First-principles data

According to EAM (force field), hcp aluminum (initial structure: hcp) has a G_VRH of 19.95 GPa, an aggregate Young's modulus Y (VRH) of 54.35 GPa and a structural energy difference ΔE relative to the fcc phase of 27.79 meV/atom. Measurements on Al (Fm-3m) find a shear modulus of 25 GPa (approximate) and a Young's modulus of 70 GPa (bulk).
According to revPBE, silver (Ag) has an atomic volume of 18.6 A^3/atom. Measurements on Ag (Fm-3m) find a volume of 17.06 Å³/atom (diffraction).